DFT results

MoSSe (P-6m2), biaxial ε<sub>∥</sub> = +1.6%, (0001) plane; GFN1-xTB (tight binding) (remark: doubtful: it relaxed to a cell whose proportions differ from the given one's by over 8%); volume: 19.5 Å³/atom
normal spinel MgGa<sub>2</sub>O<sub>4</sub>, biaxial ε<sub>∥</sub> = -1%, (001) plane; DFT (PBEsol); energy relative to the unstrained cell: 1.468 meV/atom; mean in-plane stress, positive in tension: -2.099 GPa
Mn2Ni2W2O9 (P-3c1); PBE+U; net magnetic moment: 0.80 μB/atom
AuAlH<sub>4</sub> (Cmmm); rev-vdW-DF2; formation energy: 0.23 eV/atom
SnPtSe<sub>4</sub>, atomically thin sheet, under an in-plane biaxial strain of -1.2%; DFT (PBEsol); mean distance to the nearest neighbour: 2.531 Å; height between the outermost atoms: 3.040 Å; shortest distance from Pt to its first shell of neighbours: 2.502 Å; longest distance from Pt to its first shell of neighbours: 2.506 Å
InGaNSb (P3m1), +1% biaxial strain in the (0001) plane; DFT (PBEsol); strain normal to the (0001) plane: -0.700 %
MnCo3 (P4/mmm); MACE-MPA-0 (machine-learned potential); volume: 11.5 Å³/atom
NbAs (P6<sub>3</sub>/mmc); DFT (PBEsol); formation energy: -0.50 eV/atom
MnAs (P6<sub>3</sub>/mmc); vdW-DF2 (remark: doubtful); volume: 18.7 Å³/atom; vs measured: MnAs (Pnma): volume = 16.73 Å³/atom (diffraction)
InS, atomically thin sheet; HSE06@PBE; computed band gap: 2.75 eV
α-Co (P6<sub>3</sub>/mmc); PET-OMat-S (machine-learned potential); lowest optical phonon at the zone centre (negative if imaginary): 154.0 cm⁻¹
WMo<sub>3</sub>S<sub>6</sub>Se<sub>2</sub> (P3m1), biaxial ε<sub>∥</sub> = +4.5%, (0001) plane; PBE+D3(BJ); computed band gap: 0.00 eV
Pt2S2SeTe (P3m1); DFT (PBE) (remark: doubtful); density of states within about 0.4 eV of the Fermi level: 0.595 states/eV per atom
TiO<sub>2</sub> (P4<sub>2</sub>/nmc); DFT (PBE); lattice constant a: 3.394 Å; lattice constant c: 5.315 Å; density: 4.333 g/cm³; mean distance to the nearest neighbour: 1.895 Å; vs measured: TiO2 (rutile, P42/mnm): density = 4.2 g/cm³ (293 K)
Ca2SnO4 (Pbam); SCAN (remark: doubtful); hole mass (harmonic mean over directions): 1.979 m_e
cubic LaAlO<sub>3</sub>, biaxial ε<sub>∥</sub> = +1.6%, (001) plane; r2SCAN+rVV10; mean electron effective mass: 0.53 m_e
Au<sub>5</sub>As (R32); DFT (PBEsol); computed band gap: 0.00 eV
Rb<sub>2</sub>KCo<sub>2</sub>O<sub>4</sub> (Fdd2); PBE+U; largest spin moment on one atom: 2.880 μB
W2Mo3 (R-3m); rSCAN; volume: 16.2 Å³/atom
Ba<sub>3</sub>CdV<sub>2</sub>O<sub>9</sub> (P-3m1); DFT (PBE); volume: 13.8 Å³/atom
TaNb<sub>3</sub>N<sub>4</sub> (P-6m2), -1.6% uniaxial strain parallel to [11-20]; PET-MAD-S 1.6 (machine-learned potential); energy relative to the unstrained cell: 3.942 meV/atom; uniaxial stress, positive in tension: -7.318 GPa
Zr<sub>3</sub>PtS<sub>8</sub> (R-3m), biaxial ε<sub>∥</sub> = -3%, (11-20) plane; HSE06@PBE; computed smallest direct gap: 1.362 eV
Ga<sub>2</sub>Al<sub>2</sub>SbAs<sub>3</sub> (R3m); HSE06@PBE; computed smallest direct gap: 1.024 eV
stannite-type Cu<sub>2</sub>ZnSnSe<sub>4</sub>; DFT-LDA (remark: doubtful: it includes the strain energy of another functional's geometry); formation energy: -0.35 eV/atom; vs measured: Cu2ZnSnSe4 (I-4): formation enthalpy = -392 kJ/mol (calorimetry of direct synthesis from the elements)
TiSi<sub>3</sub>O<sub>8</sub> (R3m); DFT (PBE) (remark: doubtful: it includes the strain energy of another functional's geometry); formation energy: -2.73 eV/atom
zinc-blende CdSe (F-43m); DFT-LDA; bulk modulus: 58 GPa; vs measured: CdSe (wurtzite, P63mc): bulk modulus = 53 GPa
Ga<sub>2</sub>AlP<sub>3</sub> (Cmc2<sub>1</sub>), ordered Cmc21 structure with 44% unlike-atom pairs; DFT (PBEsol); formation energy: -0.45 eV/atom
beta-Fe<sub>2</sub>Ge; DFT-LDA; density of states within about 0.2 eV of the Fermi level: 0.950 states/eV per atom; spin polarisation near the Fermi level: -40.12 %; largest spin moment on one atom: 2.478 μB
InCl (Cmcm); DFT (PBEsol); computed smallest direct gap: 1.042 eV
HfWC<sub>2</sub> (R-3m); LDA (VWN); density of states within about 0.2 eV of the Fermi level: 0.274 states/eV per atom; mean Fermi velocity: 6.217 10⁵ m/s
ZrAgZnC<sub>2</sub> (I-4m2), biaxial ε<sub>∥</sub> = -0.8%, (001) plane; DFT (PBE); computed band gap: 0.00 eV
L10-ordered MnGa, under 3 GPa; DFT (PBEsol); density of states within about 0.2 eV of the Fermi level: 0.463 states/eV per atom; mean Fermi velocity: 5.227 10⁵ m/s; spin polarisation near the Fermi level: -26.34 %; largest spin moment on one atom: 2.392 μB